PET-MAD-S 1.6 (machine-learned potential) gives t-ZrO₂ (-1.5% axial strain in the [110] direction) a mean atomic volume of 11.2 Å³ per atom. In experiments on unstrained ZrO2 (P42/nmc), the volume is 11.13 Å³/atom (diffraction).
PET-OMat-S (machine-learned potential) predicts that Al₇Co₄Ir (space group Pmmm) (biaxially strained by -0.5% in the (001) plane) has a mean atomic volume of 14.8 Å³ per atom.
revPBE gives LaFeSi (space group P4/nmm) (+1% uniaxial strain along [110]) a mean atomic volume of 20.7 Å³ per atom.
AM05 predicts that Pd₃CoSiGe₃ (space group Pm) has a mean atomic volume of 14.7 Å³ per atom.
PET-OMat-S (machine-learned potential) predicts that HoAs (space group Fm-3m) (biaxially strained by +3% in the (110) plane) (remark: not the ground state) has a mean atomic volume of 25.4 Å³ per atom. Experimentally, unstrained HoAs (Fm-3m) has a volume of 24.02 Å³/atom (diffraction).
PBE+D3 predicts that zincblende CuBr has a mean atomic volume of 22.8 Å³ per atom. In experiments on CuBr (F-43m), the volume is 23.09 Å³/atom (diffraction).
PBE+D3(BJ) predicts that ordered Al₀.₅Ga₀.₅N (space group P3m1) has a mean atomic volume of 15.1 Å³ per atom.
GGA-PBEsol predicts that ordered Na₀.₅Li₀.₅S (space group P6₃/mmc) (-1.6% axial strain in the [1-100] direction) has a mean atomic volume of 18.9 Å³ per atom.
PBE+D3(BJ) gives MoSeTe (space group R3m) (biaxially strained by -1.2% in the (0001) plane) a mean atomic volume of 21.3 Å³ per atom.
MACE-MPA-0+D3(BJ) (machine-learned potential) predicts that ordered Sn₀.₅Ge₀.₂₅Si₀.₂₅O₂ (space group Cmmm) (-2% axial strain in the [010] direction) has a mean atomic volume of 10.3 Å³ per atom.
GGA-PBEsol gives ordered In₀.₅Sc₀.₅N (space group Pna2₁) a mean atomic volume of 14.8 Å³ per atom.
PET-OMAD-S (machine-learned potential) gives Zr₂Hf₃C₂N₃ (space group R3m) a mean atomic volume of 11.9 Å³ per atom.
PW91 gives paraelectric NbLiO₃ a mean atomic volume of 10.9 Å³ per atom. In experiments on NbLiO3 (R-3c), the volume is 10.29 Å³/atom (diffraction).
PET-OMat-S+D3(BJ) (machine-learned potential) gives hexagonal La₂O₃ a mean atomic volume of 16.2 Å³ per atom. Measurements on La2O3 (Ia-3) find a volume of 18.62 Å³/atom (diffraction).
LDA gives ordered Zr₀.₅Ti₀.₅O₂ (space group Pc) (biaxially strained by -1.2% in the (010) plane) a mean atomic volume of 10.5 Å³ per atom.
PBE+U gives V₂FeSr₃O₉ (space group P-3m1) a mean atomic volume of 12.0 Å³ per atom.
GGA-PBEsol gives Hf₂ScNaO₆ (space group Pmm2) (4.5 GPa) a mean atomic volume of 13.0 Å³ per atom.
LDA gives ordered In₀.₅Al₀.₅Sb (space group P-4m2) (8 GPa) a mean atomic volume of 27.4 Å³ per atom.
PBE+D3(BJ) predicts that Mg₂Sb₂Te₅ (space group P-3m1) has a mean atomic volume of 28.8 Å³ per atom.
GGA-PBEsol predicts that ThTi2O6 (space group C2/c) (-1% uniaxial strain along [010]) has a mean atomic volume of 11.9 Å³ per atom. Experiment gives unstrained ThTi2O6 (C2/c) a volume of 12.07 Å³/atom (diffraction).
rSCAN gives In2AlAs2Sb (space group P3m1) a mean atomic volume of 28.6 Å³ per atom.
GGA-PBEsol gives Zr2TiPtSi4 (space group Pm) (-3% biaxial strain in the (001) plane) a mean atomic volume of 16.0 Å³ per atom.
GGA-PBEsol predicts that Ga₂AlInAsBi₃ (space group Cm) has a mean atomic volume of 30.7 Å³ per atom.
vdW-DF-C09 predicts that PbSnSSe (space group Amm2) (+1.6% uniaxial strain along [100]) has a mean atomic volume of 26.0 Å³ per atom.